Computed values

CoNi4Si10 in Immm, +3% uniaxial strain along [001], other dimensions held by PW91 → electronic density of states near the Fermi level (within about 0.4 eV) 0.260 states/eV per atom, strain energy 8.596 meV per atom, uniaxial stress (tension positive) 6.529 GPa
L10 PtCo, moments aligned ferromagnetically by DFT-PBE → electronic density of states near the Fermi level (within about 0.4 eV) 1.194 states/eV per atom, degree of spin polarisation around EF -60.51 %, maximum local spin moment 1.905 μB, direction-averaged Drude plasma frequency 6.826 eV, ωp (basal plane) 7.051 eV, bare c-axis plasma frequency ωp,c 6.352 eV; vs lab value: PtCo (P4/mmm): ordered moment = 1.7 μB (for Co, on a powder)
Ni2ZnO4 in Imma by DFT-PBE → electronic density of states near the Fermi level (within about 0.4 eV) 0.548 states/eV per atom, degree of spin polarisation around EF 9.25 %, maximum local spin moment 1.031 μB
SnTiSe4 in Imma, (001)-plane biaxial strain: -0.75% by DFT-PBE → electronic density of states near the Fermi level (within about 0.4 eV) 0.343 states/eV per atom